DFT results

In4BP5 (space group Cm), (001) biaxial strain, ε = -1% by r2SCAN => cell volume per atom 22.1 Å^3/atom
chalcopyrite silver indium selenide, (001) biaxial strain, ε = +2% by PBEsol => cell volume per atom 27.5 Å^3/atom [experiment: unstrained AgInSe2 (I-42d): volume 27.00 Å³/atom (diffraction)]
8H-SiC (space group P63mc), +0.75% uniaxial strain along [11-20] by GFN1-xTB (tight binding) => cell volume per atom 11.3 Å^3/atom [experiment: unstrained SiC (8-layer polytype, P63mc): volume 10.34 Å³/atom (diffraction)]
ZrAl2SrO6 (space group Imm2), under an applied pressure of 3 GPa by HSE06@PBE => calculated minimum direct energy gap 5.460 eV
NiAs-type magnesium telluride by PBEsol => crystal density 4.894 g/cm^3, mean distance to the closest neighbouring atom 2.954 Å, lattice constant a 4.180 Å, c-axis length 6.812 Å, min. NN distance for Mg 2.954 Å [experiment: MgTe (wurtzite, P63mc): density 3.85 g/cm³]
Bi2Sb2Se3Te3 (space group Pm), +4.5% shear strain between [100] and [010] by PBE0@PBE (remark: doubtful: the step to a band edge, which was taken from another method's bands, may not hold here) => calculated minimum direct energy gap 0.622 eV
CoRbCs2F6 (space group P-1) by r2SCAN => net magnetic moment μ 0.40 μB/atom
Bi2Zn4S (space group P4/mmm) by PET-MAD-S 1.6 (machine-learned potential) => formation energy from the elements 0.18 eV/atom
Ga3AlSb4 (space group P3m1), +1.5% shear strain between [1-100] and [11-20] by PBE => strain energy 0.479 meV/atom, τ_shear 0.390 GPa
zirconium nitride (ZrN) (space group F-43m), with the lattice vectors of NbN by LDA (remark: without LO-TO splitting) => highest optical phonon frequency at Γ 618 1/cm
Ta3V (space group P2/m), +1.6% biaxial strain in the (001) plane, other dimensions held by PBEsol => calculated band-gap energy 0.00 eV
GeSiC2 (space group P-6m2), -0.5% uniaxial strain along [0001] by PBEsol+D3(BJ)-ATM => average electron effective mass 0.35 m_0
InAgSb2 (space group C2/m) by PBE => N(E) within ~0.2 eV of EF 0.488 states/eV per atom, average electron speed at the Fermi level 9.436 10⁵ m/s
ordered Mg0.75Zn0.25O (space group P-6m2) by PW91 => calculated band-gap energy 2.38 eV
Bi2Mg2Sr (space group P-3m1), +2.4% [11-20] uniaxial strain by PET-OMAD-S+D3(BJ) (machine-learned potential) => strain energy 2.804 meV/atom, axial stress under uniaxial loading (tensile positive) 1.294 GPa
CuAl2 (space group P-3m1), (11-20)-plane biaxial strain: +4.5%, cell clamped out of plane by PBEsol => mean distance to the closest neighbouring atom 2.619 Å, smallest first-neighbour distance of copper 2.619 Å, maximum distance from Cu to its first-shell neighbors 2.939 Å
NiPtCoFe (space group Pmm2) by r2SCAN (remark: doubtful: it includes the strain energy of another functional's geometry) => formation energy from the elements -0.11 eV/atom
Zr3O (space group P6322) by PBE => lattice constant a 5.652 Å, c-axis length 5.216 Å, crystal density 6.667 g/cm^3, mean distance to the closest neighbouring atom 2.277 Å [experiment: Zr3O (P6322): a = 5.617, c = 5.185 Å (powder, doped, neutron diffraction)]
InAg2Ge (space group Fm-3m) by PET-OMat-S (machine-learned potential) => formation energy from the elements 0.14 eV/atom
AlSc3O6 (space group R3) by PW91 => average electron effective mass 2.54 m_0
ordered WS0.5Se1.5 (space group Pmn21), (001)-plane biaxial strain: -2.25%, cell clamped out of plane by r2SCAN => calculated band-gap energy 0.97 eV
SnGeSi4O12 (space group C2) by PBE (remark: doubtful) => hole conductivity effective mass (directional harmonic mean) 3.158 m_0
Co4VTa (space group F-43m), with the lattice vectors of TaNbCo4 by PBE (remark: doubtful) => largest on-site spin moment 0.342 Bohr magnetons
tetragonal STO (space group I4/mcm), (001) biaxial strain, ε = -1.5% by PET-OMat-S (machine-learned potential) => cell volume per atom 12.0 Å^3/atom [experiment: unstrained SrTiO3 (I4/mcm): volume 11.84 Å³/atom (diffraction)]
tetragonal molybdenum disilicide by PBEsol => formation energy from the elements -0.60 eV/atom [experiment: formation enthalpy -137.1 kJ/mol, or -0.4736 eV/atom (298 K, combustion calorimetry)]
wurtzite CdS (space group P63mc), +3% biaxial strain in the (0001) plane, other dimensions held by CHGNet 0.3.0+D3(BJ) (machine-learned potential) (remark: without LO-TO splitting) => highest optical phonon frequency at Γ 277 1/cm [experiment: CdS (F-43m): highest zone-centre phonon 246 cm⁻¹ (film, 4.1 nm, 100 K, in situ resonant Raman)]
Na6CS (space group Pmmm) by WC => formation energy from the elements 0.09 eV/atom
Co4NbTi (space group F-43m) by revPBE => N(E) within ~0.2 eV of EF 1.472 states/eV per atom, spin polarization ratio near the Fermi energy -16.70 %, largest on-site spin moment 0.467 Bohr magnetons
NaNbO3 (space group Pm-3m) by GW (G0W0@PBE) => calculated minimum direct energy gap 3.346 eV [experiment: NaNbO3 (Pbcm): smallest direct gap 4.45 eV (295 K, spectroscopic ellipsometry)]
Al3O4 (space group Imma), under an applied pressure of 6 GPa by optB86b-vdW => N(E) within ~0.4 eV of EF 0.182 states/eV per atom
lead iron tantalate (Pb2FeTaO6) (space group Fm-3m), +2% [111] uniaxial strain by r²SCAN0 (remark: not the ground state) => net magnetic moment μ 0.50 μB/atom
MgSnCd2O4 (space group P4mm) by PET-MAD-S 1.6 (machine-learned potential) => cell volume per atom 14.7 Å^3/atom